Simulation summary

compound & symmetry & system & method & remark & result & experiment \\
\hline
Zr3HfO8 & Pmm2 & +2% biaxial strain in the (010) plane & GGA-PBEsol & - & strain energy 8.200 meV per atom; avg. in-plane stress (+ = tension) 5.515 GPa & - \\
Ga2In3PAs4 & Imm2 & +4.5% shear strain between [001] and [010] & PET-MAD-S 1.6+D3(BJ) (machine-learned potential) & - & strain energy 6.590 meV per atom; shear stress σ_s 1.895 GPa & - \\
Zn3Cd2SeTe4 & R3m & at 0.5 GPa & r2SCAN meta-GGA & - & volume 29.6 Å3/atom & - \\
Hf2Ti2CN3 & R-3m & - & SevenNet-l3i5 (machine-learned potential) & - & elastic constant C44 161.4 GPa & - \\
Al3Ga5Se8 & P3m1 & +2% biaxial strain in the (0001) plane & PBE+D3(BJ) & - & cell length a 3.835 Å; lattice constant c 31.68 Å; D_calc 4.367 g/cm³; average nearest-neighbor distance 2.486 Å; shortest Ga nearest-neighbour distance 2.453 Å; longest Ga bond length in the first coordination shell 2.505 Å & - \\
Zr5TiN6 & P-3m1 & - & SevenNet-l3i5 (machine-learned potential) & - & Voigt–Reuss–Hill shear modulus 123.3 GPa; Hill-averaged Young's modulus 317.1 GPa; elastic constant C11 399.0 GPa; elastic constant C12 161.8 GPa; elastic constant C13 179.5 GPa; elastic constant C33 379.1 GPa & - \\
ScInAl2O6 & P-3m1 & at 3 GPa & GGA-PBEsol & - & cell length a 3.225 Å; lattice constant c 11.64 Å; D_calc 4.906 g/cm³; average nearest-neighbor distance 1.915 Å; shortest In nearest-neighbour distance 2.161 Å; longest In bond length in the first coordination shell 2.161 Å & - \\
LuGa3 & Pm-3m & - & rev-vdW-DF2 & - & DOS within ~0.2 eV of E_F 0.376 states/eV per atom; avg. Fermi velocity v_F 8.022 10⁵ m/s; Voigt–Reuss–Hill shear modulus 39.08 GPa; Hill-averaged Young's modulus 99.08 GPa; elastic constant C11 122.1 GPa; elastic constant C12 45.60 GPa & - \\
LiNaSe2 & P-6m2 & - & PBE+D3(BJ) & doubtful: it includes the strain energy of another functional's geometry & energy difference ΔE with respect to the P3m1 arrangement having 50% dissimilar-atom pairs 0.411 meV per atom & - \\
TiGeSi & F222 & -1% uniaxial strain along [001] & GGA-PBE & - & longest Ti bond length in the first coordination shell 2.850 Å; mean strain normal to the load axis 0.179 % & - \\
Ga2InSbAs2 & P3m1 & - & PET-OMAD-S (machine-learned potential) & - & E_form -0.19 eV/atom & - \\
Pb7S5Te2 & C2/m & +1.5% uniaxial strain along [010] & GGA-PBEsol & - & cell length a 14.11 Å; lattice parameter b 4.353 Å; lattice constant c 12.80 Å; D_calc 7.928 g/cm³; average nearest-neighbor distance 2.967 Å; shortest S nearest-neighbour distance 2.912 Å & - \\
HfTiCrN3 & P3m1 & -2% biaxial strain in the (0001) plane & GGA-PBEsol & - & DOS within ~0.2 eV of E_F 0.371 states/eV per atom; spin polarization near E_F 3.24 %; maximum local spin moment 2.514 μB & - \\
MgSiN2 & R-3m & - & CHGNet 0.3.0 (machine-learned potential) & - & volume 8.6 Å3/atom & - \\
AlGa3N4 & Cmmm & - & GGA-PBE & - & volume 9.4 Å3/atom & - \\
SnSi2CGe2 & Imm2 & +3.6% biaxial strain in the (100) plane, other dimensions held & GGA-PBE & - & average nearest-neighbor distance 2.178 Å; shortest Sn nearest-neighbour distance 2.344 Å; longest Sn bond length in the first coordination shell 2.344 Å & - \\
Ga2PdLi & Fm-3m & - & r2SCAN meta-GGA & - & cell length a 6.114 Å; D_calc 7.348 g/cm³; average nearest-neighbor distance 2.647 Å & a = 6.055 Å (diffraction) \\
MnS & R-3m & - & GGA-PBE & - & calculated electronic band gap 0.71 eV & - \\
ZrLi2TeO6 & R3 & +0.8% biaxial strain in the (0001) plane & SevenNet-0 (machine-learned potential) & - & strain energy 0.912 meV per atom; avg. in-plane stress (+ = tension) 1.617 GPa & - \\
Co2Ru2TiTa & Imm2 & - & r2SCAN meta-GGA & - & DOS within ~0.2 eV of E_F 1.168 states/eV per atom & - \\
Nb2HfBa3O9 & P4/mmm & - & r2SCAN meta-GGA & - & DOS within ~0.4 eV of E_F 0.175 states/eV per atom & - \\
AlCsSiO4 & P1 & - & RPBE & - & electron band mass 0.45 m_e & - \\
TaWSeTe3 & P3m1 & - & GGA-PBE & doubtful: it includes the strain energy of another functional's geometry & E_form -0.34 eV/atom & - \\
AlTc2 & I4/mmm & -2.25% uniaxial strain along [001] & PET-OMAD-S (machine-learned potential) & - & wavenumber of the lowest-lying optical phonon at the Brillouin zone centre (negative if imaginary) 268.0 cm^-1 & - \\
Al2GaSc3N6 & Cm & +3.38% shear strain between [100] and [001] & MACE-MPA-0 (machine-learned potential) & - & strain energy 3.548 meV per atom; shear stress σ_s 2.663 GPa & - \\
Mg2GeSiO6 & R3 & +1% biaxial strain in the (0001) plane & GW (G0W0@PBE) & - & calculated electronic band gap 6.89 eV & - \\
Ni2P & P-62m & - & SevenNet-l3i5 (machine-learned potential) & - & volume 11.1 Å3/atom & volume 11.17 Å³/atom (diffraction) \\
PbSi4Ge5 & I-4m2 & +2% biaxial strain in the (001) plane & r2SCAN meta-GGA & - & strain energy 7.747 meV per atom; avg. in-plane stress (+ = tension) 2.603 GPa & - \\
Cu6S3SeTe2 & P3m1 & - & PET-OMat-S (machine-learned potential) & - & volume 20.4 Å3/atom & - \\
ReMo2WS8 & P-6m2 & - & PBE+D3(BJ) & - & E_form -0.85 eV/atom & - \\
γ-TiCu & P4/nmm & - & SevenNet-0 (machine-learned potential) & - & volume 14.4 Å3/atom & volume 14.22 Å³/atom (diffraction) \\
HgCdTe2 & P3m1 & - & r2SCAN meta-GGA & without LO-TO splitting & top zone-centre optical mode 139 cm^-1 & - \\